DFT results

PbAl2ZrO6 (R32) was studied in SevenNet-0+D3(BJ) (machine-learned potential), where its atomic volume equals 10.5 Å³ per atom.

Within DFT-r2SCAN, beta-TiPt is found to have an atomic volume of 15.8 Å³ per atom. Experiment gives TiPt (Pm-3m) a volume of 16.26 Å³/atom (diffraction).

Within vdW-DF2, half-Heusler NbCoSb ((001) plane strained biaxially by +2.4%) is found to have an atomic volume of 20.0 Å³ per atom.

Cd3 Mg3 S5 Se1 (No. 25) was studied in SevenNet-0 (machine-learned potential), where its atomic volume equals 20.0 Å³ per atom.

Hg1 Mg5 O6 (No. 10) was studied in DFT-PBE, where its atomic volume equals 10.6 Å³ per atom.

W5Ge4Si6 (Cm) (+2% biaxial strain in the (001) plane) was studied in MACE-MPA-0 (machine-learned potential), where its atomic volume equals 14.6 Å³ per atom.

O2 Ti1 (No. 227) was studied in GFN1-xTB (tight binding), where its atomic volume equals 21.2 Å³ per atom. In experiments on O2 Ti1 (P42/mnm), the volume is 10.41 Å³/atom (diffraction).

C2 Hf1 Si1 (No. 156) (uniaxial strain ε = -2% along [0001]) was studied in DFT-r2SCAN, where its atomic volume equals 13.0 Å³ per atom.

2H-SiC (P63mc) (+1.2% biaxial strain in the (10-10) plane) was studied in DFT-PBEsol, where its atomic volume equals 10.6 Å³ per atom. When unstrained SiC (P63mc) is measured, the volume is 10.34 Å³/atom (diffraction).

Within PET-OMat-S (machine-learned potential), ordered Zr<sub>0.5</sub>Hf<sub>0.5</sub>O<sub>2</sub> (No. 65) is found to have an atomic volume of 12.9 Å³ per atom.

Within DFT-PBEsol, Ga1 Li1 S1 Te1 (No. 69) (at 1 GPa) is found to have an atomic volume of 19.4 Å³ per atom.

Ag1 W1 (No. 221) was studied in SevenNet-l3i5 (machine-learned potential), where its atomic volume equals 17.0 Å³ per atom.

Hf1 S4 Sn1 (No. 164) (uniaxial strain ε = +0.8% along [11-20]) was studied in r2SCAN+D3(BJ), where its atomic volume equals 22.7 Å³ per atom.

Within DFT-PBE, KGdIr2S6 (P4/mmm) is found to have an atomic volume of 20.5 Å³ per atom.

ordered Sc<sub>0.75</sub>Ga<sub>0.25</sub>N (No. 187) was studied in DFT-PBEsol, where its atomic volume equals 12.7 Å³ per atom.

Within DFT-PBEsol, ordered Ge<sub>0.25</sub>Si<sub>0.75</sub> (No. 160) (uniaxial strain ε = -2.4% along [0001]) is found to have an atomic volume of 20.3 Å³ per atom.